formula  symmetry  system  method  remark  result  expt.
tetragonal AgGaS<sub>2</sub>  -  neutral V<sub>S</sub> center, 32-atom supercell  HSE06@PBE  -  calculated max. energy gap near E<sub>F</sub> 1.815 eV; calculated E<sub>LUMO</sub> − E<sub>HOMO</sub> 1.815 eV  undoped AgGaS2 (I-42d): band gap = 2.7 eV (300 K, thermal gap)
Ge2 N4 Si1  I-42d  Sb<sub>Ge</sub> center, on 1 of 8 sublattice sites  LAK  -  calculated max. energy gap near E<sub>F</sub> 1.551 eV; calculated E<sub>LUMO</sub> − E<sub>HOMO</sub> 0.159 eV  -
ordered WS<sub>1.5</sub>Se<sub>0.5</sub>  -  two-dimensional crystal  HSE06@PBE  -  calculated max. energy gap near E<sub>F</sub> 2.456 eV; calculated E<sub>LUMO</sub> − E<sub>HOMO</sub> 2.456 eV  -
zinc-blende HfC  F-43m  neutral V<sub>Hf</sub> center, 32-atom supercell  HSE03  doubtful: the moment doesn't fit the electron count, so bands are partly filled on this k-mesh  calculated max. energy gap near E<sub>F</sub> 0.314 eV; calculated E<sub>LUMO</sub> − E<sub>HOMO</sub> 0.000 eV; total spin magnetic moment of the cell 2.5 μ_B; maximum atom-resolved spin moment 0.222 μ_B  -
Al1 As3 Ga2  Imm2  Hg<sub>Ga</sub> center, on 1 of 10 sublattice sites  SCAN  -  calculated max. energy gap near E<sub>F</sub> 0.985 eV; calculated E<sub>LUMO</sub> − E<sub>HOMO</sub> 0.000 eV  -
Pb3S2Se  I4/mmm  Cl substituting for Se, 1 in 5  r²SCAN+rVV10  -  calculated max. energy gap near E<sub>F</sub> 0.661 eV; calculated E<sub>LUMO</sub> − E<sub>HOMO</sub> 0.000 eV  -
GaAl2PAs2  Cm  neutral P-on-Ga antisite, 36-atom cell  DFT (PBEsol)  -  calculated max. energy gap near E<sub>F</sub> 0.540 eV; calculated E<sub>LUMO</sub> − E<sub>HOMO</sub> 0.070 eV  -
Al3 Ga1 In2 N6  Cm  -  mBJ  -  calculated max. energy gap near E<sub>F</sub> 2.429 eV; calculated E<sub>LUMO</sub> − E<sub>HOMO</sub> 2.429 eV  -
InGaSSe  P3m1  neutral Se vacancy (next to 3 Ga), 32-atom cell  PBE+D3(BJ)  -  calculated max. energy gap near E<sub>F</sub> 0.246 eV; calculated E<sub>LUMO</sub> − E<sub>HOMO</sub> 0.246 eV  -
α-LiBO<sub>2</sub>  -  neutral V<sub>Li</sub> center, 32-atom supercell  DFT (PBEsol)  -  calculated max. energy gap near E<sub>F</sub> 5.454 eV; calculated E<sub>LUMO</sub> − E<sub>HOMO</sub> 0.000 eV  undoped LiBO2 (P21/c): optical gap = 7.56 eV (vacuum-UV transmission cutoff)
rutile GeO<sub>2</sub>  -  neutral V<sub>O</sub> center, 24-atom supercell  HSE06@PBE  -  calculated max. energy gap near E<sub>F</sub> 2.167 eV; calculated E<sub>LUMO</sub> − E<sub>HOMO</sub> 2.167 eV  undoped GeO2 (rutile, P42/mnm): band gap = 4.68 eV
Ge3SiO8  C2/m  -  DFT (PBE)  -  calculated max. energy gap near E<sub>F</sub> 1.950 eV; calculated E<sub>LUMO</sub> − E<sub>HOMO</sub> 1.950 eV  -
Bi3SbTe6  R3m  As substituting for Te (site 4 of 6), 5.56% As  r²SCAN+D3(BJ)  -  calculated max. energy gap near E<sub>F</sub> 0.404 eV; calculated E<sub>LUMO</sub> − E<sub>HOMO</sub> 0.000 eV  -
WMoSe4  P-6m2  -  PBE0  -  calculated max. energy gap near E<sub>F</sub> 2.127 eV; calculated E<sub>LUMO</sub> − E<sub>HOMO</sub> 2.127 eV  Mo0.5W0.5Se2 (monolayer, P63/mmc): optical gap = 1.57 eV (monolayer, 300 K, photoluminescence)
ordered In<sub>0.5</sub>AlGa<sub>0.5</sub>O<sub>3</sub>  R3  neutral V<sub>In</sub> center, 40-atom supercell  hybrid DFT (HSE06)  -  calculated max. energy gap near E<sub>F</sub> 2.865 eV; calculated E<sub>LUMO</sub> − E<sub>HOMO</sub> 1.525 eV; total spin magnetic moment of the cell 3 μ_B; maximum atom-resolved spin moment 0.666 μ_B  -
ordered Sn<sub>1.5</sub>Ge<sub>1.5</sub>N<sub>4</sub>  R3  C<sub>N</sub> center (next to 3 Ge), on 1 of 16 sublattice sites  HSE06@PBE  -  calculated max. energy gap near E<sub>F</sub> 1.794 eV; calculated E<sub>LUMO</sub> − E<sub>HOMO</sub> 1.794 eV; total spin magnetic moment of the cell 1 μ_B; maximum atom-resolved spin moment 0.236 μ_B  -